Simulation summary

Formula  Space group  System  Method  Calculated lowest direct band-gap energy E_dir [eV]  measured
LaAlO3  P3m1, no. 156  -  PW91  2.521  LaAlO3 (R-3c): band gap 5.6 eV (single crystal, optical measurement)
ordered Ge0.25Si0.75O2  C2/m, no. 12  +1% biaxial strain in the (100) plane  LDA  3.661  -
WSeTe  P63mc, no. 186  -  PBE0@PBE  2.476  -
SrCd2As2  P-3m1, no. 164  +3% uniaxial strain along [1-100], other dimensions held  r2SCANh  1.057  -